DFT results

TiCu2Al [No. 123] by HSE12 => volume 13.8 Å³ per atom [measured: TiCu2Al (Fm-3m): volume = 13.66 Å³/atom (diffraction)]
Au2LiSb [No. 123] by DFT-PBEsol => volume 18.2 Å³ per atom
Pd3Tl2SeS [No. 160] by DFT (r2SCAN) => volume 20.7 Å³ per atom
Ba3Al2GeSi [C2/m] by DFT (r2SCAN) => volume 31.8 Å³ per atom
V3GaN [No. 63] by hybrid DFT (HSE06) => volume 11.6 Å³ per atom
Hf7P3 [P63mc] by DFT (r2SCAN) => volume 18.6 Å³ per atom
C13H6F3I2N [P212121], at 4 GPa by r2SCAN+D3(BJ) (remark: doubtful: the cell isn't fully relaxed) => volume 11.3 Å³ per atom [measured: C13H6F3I2N (P212121) at ambient pressure: volume = 13.91 Å³/atom (120 K, diffraction)]
BaCaHg2As2 [P-3m1] by DFT-PBEsol => volume 26.2 Å³ per atom
AlAg3Cu4 [No. 25] by DFT-PBEsol => volume 13.8 Å³ per atom
MnIn2SnO6 [No. 146], +1.5% (10-10) biaxial strain by DFT (r2SCAN) => volume 12.6 Å³ per atom
C18H8N4O2 [No. 12], +1% uniaxial deformation along [100] by r2SCAN+D3(BJ) => volume 9.6 Å³ per atom [measured: unstrained C18H8N4O2 (C2/m): volume = 10.04 Å³/atom (296 K, diffraction)]
C12H8AgN5O3 [No. 5], external pressure of 2 GPa by rVV10 => volume 9.8 Å³ per atom [measured: C12H8AgN5O3 (C2) at ambient pressure: volume = 11.46 Å³/atom (293 K, diffraction)]
TaCdI4 [No. 12] by vdW-DF-C09 (remark: doubtful: the cells may be in different spin or electronic states, so their differences needn't come from the stated change) => volume 33.0 Å³ per atom
LuRbO2 [R-3m] by hybrid DFT (HSE06) => volume 18.8 Å³ per atom [measured: volume = 15.98 Å³/atom (diffraction)]
NiTi [No. 147] by MEAM (force field) => volume 13.5 Å³ per atom [measured: volume = 13.66 Å³/atom (diffraction)]
BaCo6As2 [No. 123], +0.8% (001) biaxial strain by SevenNet-0 (machine-learned potential) => volume 15.6 Å³ per atom
AgAlPbO4 [I-4] by MACE-MPA-0 (machine-learned potential) => volume 17.3 Å³ per atom
Pb4CuSe2Te3 [No. 107] by r2SCAN+rVV10 => volume 29.3 Å³ per atom
Sn2ZrS4Te2 [No. 164], external pressure of 8 GPa by rev-vdW-DF2 => volume 21.9 Å³ per atom
W3TiS7Te [P3m1] by r2SCAN+D3(BJ) => volume 19.0 Å³ per atom
Pt5SSe8Te [No. 156] by rev-vdW-DF2 => volume 20.6 Å³ per atom
Ba4As2S [Fd-3m] by PBEsol+D3(BJ) => volume 40.9 Å³ per atom
Nb4Mn2Ir4NiPtAl4 [No. 121] by DFT-PBEsol => volume 14.3 Å³ per atom
Zn6NAsBi2 [No. 225] by MACE-MPA-0 (machine-learned potential) => volume 19.2 Å³ per atom
PbHgSSe [No. 10] by PET-OMAD-S (machine-learned potential) => volume 24.2 Å³ per atom
TaSiGe [No. 151] by DFT (r2SCAN) => volume 15.2 Å³ per atom
WCo5 [No. 65] by MACE-MPA-0 (machine-learned potential) => volume 11.4 Å³ per atom
TiSn2NbSe8 [No. 156] by DFT (LDA) => volume 22.5 Å³ per atom
Fe2Sb3 [No. 167] by MACE-MPA-0 (machine-learned potential) => volume 19.9 Å³ per atom
cubic CsPbCl3 [Pm-3m], -1% biaxial strain in the (001) plane by CHGNet 0.3.0 (machine-learned potential) => volume 37.3 Å³ per atom [measured: unstrained CsPbCl3 (Pm-3m): volume = 35.22 Å³/atom (diffraction)]
Y2Ag [P-62m], at 1 GPa by DFT (r2SCAN) => volume 27.1 Å³ per atom
Cs2CdSnTeSe3 [Cm] by hybrid DFT (HSE06) => volume 36.4 Å³ per atom